First-principles data

Calculations on chalcopyrite silver thiogallate (space group I-42d) ((110)-plane biaxial strain: +3%) with PBEsol (remark: without LO-TO splitting) yield a highest phonon wavenumber at q = 0 (without LO–TO splitting) of 335 cm⁻¹. Experiment gives unstrained AgGaS2 (I-42d) a highest zone-centre phonon of 368 cm⁻¹ (a transverse E mode). With optB88-vdW, we obtain for AgGeSeS2 (space group C2/m) (remark: doubtful: it includes the strain energy of another functional's geometry) an E_form of -0.22 eV/atom. With rev-vdW-DF2, we obtain for AuCu2SiS4 (space group I-42m) (remark: doubtful: it includes the strain energy of another functional's geometry) an E_form of -0.42 eV/atom. With vdW-DF2, we obtain for Cu2NiPt (space group P4/mmm) a frequency of the lowest Γ-point optical mode (negative values denote imaginary frequencies) of 102.8 cm⁻¹.